Computed values

compound	space group	system	theory	remark	result	experimental value
NbTa₅IrPt	Pmm2	-	vdW-DF-cx	-	density of states within about 0.2 eV of the Fermi level 0.714 states/eV per atom	-
FeCo₂CSn	P4/mmm	+3.38% shear strain between [001] and [110]	SevenNet-0 (machine-learned potential)	-	energy relative to the unstrained cell 0.867 meV/atom; shear stress 0.740 GPa	-
Ga₃As₂Sb	P3m1	-	MS2	-	volume 25 Å³/atom	-
AgIn	Pm-3m	-	PET-OMAD-S (machine-learned potential)	-	elastic constant C11 54.35 GPa; elastic constant C12 69.34 GPa; elastic constant C44 0.38 GPa	-
YSc₂InN₄	P2/m	-	PBEsol	-	volume 12 Å³/atom	-
Fe2CoNi	P4/mmm	+1% biaxial strain in the (001) plane	PBEsol	-	net moment 2.0 μB/atom	-
C1b MnNiSb	-	-	PBE	-	net moment 1.3 μB/atom	saturation moment per atom = 1.3 μB (C1b)
B2 YZn	-	-	PBE+SOC	-	density of states within about 0.2 eV of the Fermi level 1.120 states/eV per atom; mean Fermi velocity 3.050 10⁵ m/s	-
MoTiSe₃Te	-	freestanding sheet, on the lattice of ZrTiSe3Te	WC	doubtful	work function 5.0 eV	-
Cd2AsBr	R-3m	on the lattice of Cd2AsI	LDA	-	density of states within about 0.2 eV of the Fermi level 0.226 states/eV per atom; mean Fermi velocity 6.286 10⁵ m/s	-
InTe	P6₃/mmc	-	PBE+D4+SOC	-	bulk modulus 24 GPa	InTe (I4/mcm): bulk modulus = 28.7 GPa (high-pressure diffraction)
LiNd₂AgBi₄	P-4m2	-	rSCAN	-	density of states within about 0.2 eV of the Fermi level 0.932 states/eV per atom; spin polarisation near the Fermi level 58.33 %; largest spin moment on one atom 2.944 μB	-
CsCl-type LiPd	Pm-3m	-	SevenNet-l3i5 (machine-learned potential)	-	longitudinal speed of sound in a polycrystal 3.539 km/s; transverse speed of sound in a polycrystal 1.682 km/s; elastic Debye temperature 236.5 K	-
WReO₆	P4/mmm	-	PET-OMAD-S (machine-learned potential)	-	shear modulus (Hill average) 127.6 GPa; Young's modulus (Hill average) 325.5 GPa; elastic constant C11 633.1 GPa; elastic constant C12 47.09 GPa; elastic constant C13 46.44 GPa; elastic constant C33 628.4 GPa	-
Hg₂MgZnS₄	P3m1	P3m1 order with 40% unlike pairs	PBE0@PBE	-	calculated band gap 2.3 eV	-
VCuI2F	C2/m	at 3 GPa	PBEsol	-	longest distance from V to its first shell of neighbours 1.957 Å; change in volume -6.151 %	-
Sr₂NbSnO₆	P4/mmm	-	PBE	-	density of states within about 0.2 eV of the Fermi level 0.330 states/eV per atom	-
R8 Si	R-3	-	Tersoff (force field)	-	shear modulus (Hill average) 40.08 GPa; Young's modulus (Hill average) 104.9 GPa; energy relative to the lonsdaleite structure 362.8 meV/atom; Poisson's ratio (Hill average) 0.308; Vickers hardness (empirical estimate) 6.052 GPa; longitudinal speed of sound in a polycrystal 7.511 km/s	Si (Fd-3m): shear modulus = 64.1 GPa, Young's modulus = 163 GPa, Poisson's ratio = 0.22 (298 K), Vickers hardness = 11.7 GPa (175 g load), longitudinal speed of sound = 9101 m/s, or 9.101 km/s
Ga₄TeSeS₂	P3m1	-	PET-OMat-S+D3(BJ) (machine-learned potential)	-	energy of formation -0.5 eV/atom	-
Sc₂GeSiO₇	Cm	on the lattice of In2GeSiO7	PBEsol	doubtful	hole mass (harmonic mean over directions) 2.916 m_e	-
GaBP₂	P-4m2	-	r2SCAN+D4	-	energy of formation -0.3 eV/atom	-
Mg2ScNbO6	P4/mmm	-	PBE	-	volume 13 Å³/atom	-
bcc Fe	-	-	revPBE	-	volume 12 Å³/atom	volume = 11.73 Å³/atom (diffraction)
Li₂CrSiO₅	Pmn2₁	-	PBE+U	-	volume 10 Å³/atom	-